First-principles data

Crystal & Space group & Case & Method & IP [eV] & measured \\
\hline
triclinic AgSb2F12(001) surface & No. 2 & - & r2SCAN+rVV10 & 10.31 & - \\
chalcopyrite CdSnAs2(110) surface & - & - & r2SCAN & 5.17 & - \\
rhombohedral thallium nickel manganese oxide Tl2NiMn2O6(0001) surface & No. 148 & - & r2SCAN & 4.28 & - \\
PbTi(BO3)2 & R-3 & (0001) surface & r2SCAN+rVV10 & 5.31 & - \\
monoclinic barium titanium oxide Ba2Ti6O13(20-1) surface & No. 12 & - & r2SCAN & 2.94 & - \\
cubic lithium magnesium arsenide LiMgAs(100) surface & No. 216 & - & r2SCAN & 4.18 & - \\
cubic potassium barium phosphide KBaP(110) surface & No. 216 & - & r2SCAN & 2.48 & - \\
beta-SnSe(010) surface & - & - & r2SCAN+rVV10 & 4.42 & SnSe (orthorhombic (GeS-type, Pnma)): ionisation energy 4.92 eV ((100) face, XPS secondary cut-off) \\
stannite Cu2HgSiTe4(001) surface & - & - & r2SCAN+rVV10 & 4.77 & - \\
monoclinic manganese gallium fluoride MnGaF5(11-2) surface & No. 15 & - & r2SCAN+U & 7.27 & - \\
orthorhombic intermetallic Cs3AuPb4(010) surface & No. 59 & - & r2SCAN & 1.48 & - \\
cubic NaPF6(100) surface & No. 225 & - & r2SCAN+rVV10 & 9.81 & - \\
orthorhombic InO(OH) & No. 31 & (010) facet & r2SCAN & 5.53 & - \\
bayerite Al(OH)3(100) surface & No. 14 & - & r2SCAN+rVV10 & 6.45 & - \\
orthorhombic barium lutetium sulfide BaLu2S4(100) surface & No. 62 & - & r2SCAN & 3.89 & - \\
NiWO4 & P2/c & (010) surface & r2SCAN+U & 6.96 & - \\
Ga2Te3 & Cc & (010) surface & r2SCAN+rVV10 & 5.09 & - \\
triclinic barium bismuth oxide Ba4Bi2O9(02-1) surface & No. 2 & - & r2SCAN & 3.76 & - \\
orthorhombic cadmium zinc sulfide Cd2ZnS3(010) surface & No. 36 & - & r2SCAN & 6.19 & - \\
InVO4-V(010) surface & - & - & r2SCAN & 7.63 & - \\
orthorhombic barium titanium oxide Ba3Ti2O7(010) surface & No. 42 & - & r2SCAN & 3.38 & - \\
POClF2 & Pnma & (101) surface & r2SCAN+rVV10 & 8.10 & - \\
tetragonal ordered In0.75Al0.25P(102) surface & No. 121 & - & r2SCAN & 5.58 & - \\
monoclinic Ca3Si8P14(100) surface & No. 14 & - & r2SCAN & 5.10 & - \\